Within r2SCAN meta-GGA, AuAgCu2In (No. 160) is found to have a volume per atom of 16.5 Å^3/atom.

Within rev-vdW-DF2, GeGaSbSe (P3m1) is found to have a volume per atom of 27.3 Å^3/atom.

Sc3Hf2TaIr6 (No. 65) was studied in r²SCAN+SOC, where its volume per atom equals 16.8 Å^3/atom.

Within MACE-MPA-0 (machine-learned potential), cubic lanthanum aluminate (No. 221) is found to have a volume per atom of 11.1 Å^3/atom. When it is measured, the volume is 11.08 Å³/atom (diffraction).

BiNi2GaO6 (No. 146) (-2.4% (11-20) biaxial strain) was studied in r2SCAN meta-GGA, where its volume per atom equals 10.3 Å^3/atom.

Within vdW-DF3-opt2, L12 Ag3In is found to have a volume per atom of 18.3 Å^3/atom. In the lab, it shows a volume of 17.79 Å³/atom (diffraction).

Within MACE-MPA-0 (machine-learned potential), Sn2Cd3Se4Te (No. 44) is found to have a volume per atom of 34.7 Å^3/atom.

TaP (I41md) (+2% uniaxial strain along [001]) was studied in r²SCAN+rVV10, where its volume per atom equals 15.8 Å^3/atom.

Pb2Zn2S3Te (No. 38) (at 2 gigapascals) was studied in HSE06 hybrid DFT, where its volume per atom equals 26.9 Å^3/atom.

Within r2SCAN meta-GGA, MgSnH6 (R-3) is found to have a volume per atom of 10.8 Å^3/atom.

La2Sn2O5Se2 (No. 139) was studied in GGA-PBEsol, where its volume per atom equals 18.3 Å^3/atom.

Within HSE06 hybrid DFT, CdAuF5 (No. 2) is found to have a volume per atom of 17.6 Å^3/atom.

Within GGA-PBEsol, BaSnCuSe3 (No. 11) (+2% (010) biaxial strain) is found to have a volume per atom of 26.8 Å^3/atom.

Zn2Cd3S3Te2 (No. 160) was studied in PET-OMAD-S (machine-learned potential), where its volume per atom equals 26.0 Å^3/atom.

Within GGA-PBEsol, In3BP4 (Amm2) is found to have a volume per atom of 21.5 Å^3/atom.

Within GFN1-xTB (tight binding), Si7C5Ge2 (No. 160) (at 2 gigapascals) is found to have a volume per atom of 14.4 Å^3/atom.

copper germanium selenide (Cu2GeSe3) (No. 36) (-0.5% (010) biaxial strain) was studied in PET-OMat-S (machine-learned potential), where its volume per atom equals 22.1 Å^3/atom. Experiment gives unstrained Cu2GeSe3 (Cc) a volume of 21.48 Å³/atom (293 K, diffraction).

Within r2SCAN meta-GGA, PdCo2PtGe2 (No. 38) is found to have a volume per atom of 13.9 Å^3/atom.

Within SevenNet-0 (machine-learned potential), Pt7LiCu4 (No. 25) is found to have a volume per atom of 14.4 Å^3/atom.

Within PET-OMAD-S (machine-learned potential), BiTe (F-43m) is found to have a volume per atom of 46.4 Å^3/atom. Measurements on BiTe (P-3m1) find a volume of 33.94 Å³/atom (diffraction).

Within SOGGA, Ag2CdSnTeS2Se (No. 8) is found to have a volume per atom of 26.3 Å^3/atom.

Within HSE06 hybrid DFT, Al4NbC5 (No. 87) is found to have a volume per atom of 10.0 Å^3/atom.

Within PET-OMat-S (machine-learned potential), SrPtH4 (No. 71) is found to have a volume per atom of 12.5 Å^3/atom.

Sc4Ir2Zn (R-3m) was studied in GGA-PBEsol, where its volume per atom equals 18.5 Å^3/atom.

InAl3N3Sb (No. 8) was studied in r2SCAN meta-GGA, where its volume per atom equals 16.2 Å^3/atom.

Within GGA-PBEsol, K4CdAs2 (No. 166) is found to have a volume per atom of 37.4 Å^3/atom. Experimentally, K4CdAs2 (R-3m) has a volume of 38.42 Å³/atom (diffraction).

Within r2SCAN meta-GGA, rutile tin dioxide (No. 136) is found to have a volume per atom of 12.1 Å^3/atom. In experiments on it, the volume is 11.97 Å³/atom (diffraction).

Ca2FeNi3P4 (No. 115) was studied in GGA-PBEsol (remark: not the ground state), where its volume per atom equals 14.0 Å^3/atom.

MgAg2GeSe4 (No. 121) was studied in r2SCAN meta-GGA, where its volume per atom equals 25.8 Å^3/atom.

Ti2Sb (No. 194) was studied in GGA-PBEsol, where its volume per atom equals 17.6 Å^3/atom.

C16H11BrO (P21/c) was studied in r²SCAN+D3(BJ) (remark: doubtful: the cell isn't fully relaxed), where its volume per atom equals 10.3 Å^3/atom. Experimentally, C16H11BrO (P21/c) has a volume of 10.64 Å³/atom (153 K, diffraction).

Within GGA-PBEsol, InAl2As3 (Imm2) (+2% uniaxial strain along [001]) is found to have a volume per atom of 24.7 Å^3/atom.